First-principles data

Formula; Symmetry; Case; lab value; Method; Remark; Result
(001)-oriented rutile GeO2 surface; -; 4.3 Å thick film; -; DFT (PBE); -; IP 6.84 eV
monoclinic Mg3Al2Si3N8; #6; -; -; DFT (PBEsol); -; average bond length from Mg to its 4 closest atoms 2.029 Å
MgIn2S4; I41/amd; Sb substituting for S, 1 in 16; -; DFT (PBEsol); -; "unit-cell parameter a 7.620 Å; unit cell dimension c 10.97 Å; mean distance between the dopant and its 4 nearest neighbours 2.828 Å; relative change in volume per atom 2.375 %"
tetragonal Ag3In2Sn; #123; In-site Hg, site fraction 1/8; -; DFT (PBEsol); -; density of states within about 0.4 eV of the Fermi energy 0.339 states/eV per atom
Ge7C; P-43m; Si substituting for C, 1 in 4; -; DFT (PBEsol); -; density of states within about 0.4 eV of the Fermi energy 0.075 states/eV per atom
hexagonal ordered In0.5Ga0.5Se; #186; atomically thin sheet, 1L nanosheet; -; HSE06@PBE; -; calculated band gap 2.35 eV
orthorhombic LiCr3O8; #58; neutral O interstitial, simulation box of 48 atoms; -; PBEsol+U; not the ground state; "total magnetization of the cell 12 μB; largest local spin magnetic moment μ_spin 2.726 μB"
(110)-oriented orthorhombic FePtNi2 surface; #47; 4.1 Å thick film; -; vdW-DF-cx; -; "density of states within about 0.2 eV of the Fermi energy 1.024 states/eV per atom; spin polarization ratio near the Fermi energy -57.28 %; largest local spin magnetic moment μ_spin 3.001 μB"
tetragonal CuI; -; -; CuI (γ, F-43m): hole mass = 1.4 m_e; DFT-LDA; -; orientationally averaged effective hole mass (harmonic average) 0.519 m_0
(11-20)-oriented WC-type MoP surface; -; 4.8 Å thick film; -; PET-OMAD-S (machine-learned potential); -; surface energy per unit area 2.48 J/m^2
rhombohedral GaScO3; #148; -; -; MACE-MPA-0+D3(BJ) (machine-learned potential); -; "GH 76.62 GPa; polycrystalline Young's modulus (Hill) 202.5 GPa; elastic constant C11 315.1 GPa; elastic constant C12 158.8 GPa; elastic constant C13 119.6 GPa; elastic constant C33 285.8 GPa"
rhombohedral ordered NaO3I0.75Br0.25; #146; -; -; DFT (PBE); doubtful: it includes the strain energy of another functional's geometry; E_mix (ref. NaO3Br and NaO3I, both P213) 3.196 meV atom⁻¹
(11-20)-oriented rhombohedral ordered In0.25Ga0.75Sb surface; #160; 8.9 Å thick film; bulk In0.25Ga0.75Sb (alloy, F-43m): band gap = 0.5 eV (polycrystal, 300 K, electrical and optical); DFT-LDA; -; calculated direct band gap 0.782 eV
cubic TaC; -; C-site B, site fraction 1/16; -; SevenNet-l3i5 (machine-learned potential); -; substitution energy E_sub 0.13 eV
(11-20)-oriented trigonal Cd2ZnTe3 surface; #156; 9.2 Å thick film; -; HSE06@PBE; -; calculated band gap 2.12 eV
(11-20)-oriented hexagonal ordered Hf0.5Zr0.5N surface; #187; 9.4 Å thick film; -; DFT (PBEsol); -; E_vac − EF 3.85 eV
orthorhombic NbW3S8; #25; neutral Li in an interstitial position, pure-element reservoirs, 24-atom supercell; -; DFT-LDA; doubtful: it includes the strain energy of another functional's geometry; E_form -2.05 eV
(0001)-oriented hexagonal CuZn3 surface; #194; 6.4 Å thick film; -; DFT (PBE); -; calculated band gap 0.00 eV
Ga2SbP; P-4m2; -; -; DFT (PBE); -; E_mix (ref. GaP and GaSb, both F-43m) 74.67 meV atom⁻¹
tetragonal Hf4CrN5; #87; N-site O (next to 2 Cr and 4 Hf), site fraction 1/15; -; DFT (PBEsol); -; "unit-cell parameter a 6.973 Å; unit cell dimension c 4.465 Å; mean distance between the dopant and its 6 nearest neighbours 2.318 Å; relative change in volume per atom -0.228 %"
InGaS3; R3c; -; InGaS3 (P61): band gap = 2.73 eV (imaging spectroscopic ellipsometry); DFT (PBEsol); -; calculated direct band gap 0.521 eV
monoclinic GeSi2N4; #6; N-site O (site 5 of 8), site fraction 1/16; -; vdW-DF-C09; doubtful: it includes the strain energy of another functional's geometry; substitution energy E_sub 0.10 eV
double perovskite Ba2CaIrO6; -; Ba-site Sr, site fraction 1/6; -; DFT-LDA; -; "unit-cell parameter a 8.230 Å; mean distance between the dopant and its 12 nearest neighbours 2.891 Å; relative change in volume per atom -0.867 %"
Sn2Si5Ge; P3m1; -; -; DFT (PBE); -; "density of states within about 0.4 eV of the Fermi energy 0.083 states/eV per atom; E_mix (ref. SnGe3 and SnSi3, both P3m1) 11.34 meV atom⁻¹"